First-principles data

* monoclinic PdPt2SbTe (#11), on the lattice of PdPt2AsTe: SCAN calculated E_gap 0.00 eV
* monoclinic AgCu2Sn4 (#12): HSE12 calculated E_gap 0.00 eV
* Bi6S2Te7 (C2/m), -3% biaxial strain in the (100) plane: DFT-LDA calculated E_gap 0.50 eV
* tetragonal ClPrTe (#129): DFT (PBEsol) lattice parameter along the a axis 4.398 Å, length of lattice vector c 8.120 Å, calculated density 6.426 g/cc, mean nearest-neighbor separation 3.028 Å
* WRu3CoSi5 (P4mm), +2.4% biaxial strain in the (001) plane: DFT-LDA density of electronic states g(E) within roughly 0.2 eV on either side of the Fermi level 0.487 states/eV per atom
* rhombohedral AgHoO2 (#166): SevenNet-0 (machine-learned potential) (remark: not the ground state) lowest ω_opt(Γ) (< 0 if imaginary) 40.12 1/cm
* orthorhombic Fe3Mn5 (#65): PBEsol+SOC density of electronic states g(E) within roughly 0.2 eV on either side of the Fermi level 1.504 states/eV per atom, largest local magnetic moment (spin contribution) 0.001 μ_B
* monoclinic Au2HgS3SeSi (#8): evGW0@r2SCAN strong-absorption onset (α = 10 μm⁻¹) 2.966 eV, optical reflectance for 589 nm light 24.28 %, index of refraction at 589 nm 2.942, imaginary part of the refractive index at 589 nm 0.044, index of refraction at 193 nm 2.035, imaginary part of the refractive index at 193 nm 1.639
* ZnCu2In2S5 (P1): HSE06 hybrid DFT calculated minimum vertical band gap 1.010 eV
* tetragonal Br4C (#121), at 2 GPa: r2SCAN+D3(BJ) V/N 25.7 Å³/atom; vs expt.: Br4C (C2/c) at ambient pressure: volume 31.88 Å³/atom (diffraction)
* orthorhombic LaSc2Si4 (#71): r2SCAN meta-GGA longest Sc–neighbour distance in the first coordination sphere 2.890 Å
* rhombohedral Cr3FeTa2 (#166): r2SCAN meta-GGA magnetization M 0.56 μB per atom
* Nb4Pd4Si3Ge (Pm): PET-OMAD-S (machine-learned potential) V/N 15.0 Å³/atom
* rhombohedral CdTe2Zn (#160), -2% biaxial strain in the (0001) plane: optB88-vdW (remark: without LO-TO splitting) ω_max(Γ) 177 1/cm
* tetragonal CuFe4Ta5 (#123): PET-OMat-S (machine-learned potential) elastic stiffness constant C44 60.89 GPa, νH 0.375, longitudinal acoustic velocity (polycrystalline average) 4.411 km s⁻¹, transverse elastic wave velocity in the polycrystal 1.975 km s⁻¹, Debye temperature ΘD from the average sound velocity 272.0 K
* cubic Fe (#225), +3.6% shear strain between [001] and [110]: r2SCAN meta-GGA calculated E_gap 0.00 eV; vs expt.: unstrained Fe (Im-3m): band gap 0 eV (a metal, no gap)
* trigonal CsF6LaPb (#143), P3 order with 60% unlike pairs: HSE06 hybrid DFT calculated E_gap 6.66 eV
* Ga3BiTe2 (I4/mmm): LAK formation energy per atom -0.01 eV/atom
* monoclinic BeHgSe3Zn (#8): HSE06 hybrid DFT calculated minimum vertical band gap 1.807 eV
* monoclinic Al2Au6Cu (#12), +2.4% biaxial strain in the (001) plane: r2SCAN meta-GGA (remark: doubtful) half-trace of the in-plane stress tensor (compression negative) 2.026 GPa
* Cs2InCrBr6 (Fm-3m): PET-OMat-S (machine-learned potential) (remark: not the ground state) isotropic shear modulus μ (Hill approximation) 7.71 GPa, E_VRH 19.89 GPa, elastic stiffness constant C11 34.68 GPa, elastic stiffness constant C12 6.24 GPa, elastic stiffness constant C44 4.99 GPa, νH 0.289
* Al2B2PAs3 (Cm): r2SCAN meta-GGA calculated density 3.930 g/cc, mean nearest-neighbor separation 2.163 Å, lattice parameter along the a axis 13.37 Å, b-axis length 3.630 Å, length of lattice vector c 6.429 Å, conventional unit cell angle β 116.1 degrees
* cubic Br6Rb3Sb (#225): WC V/N 40.7 Å³/atom
* Pt2Ni9Ge (P4/mmm): DFT (PBEsol) V/N 11.4 Å³/atom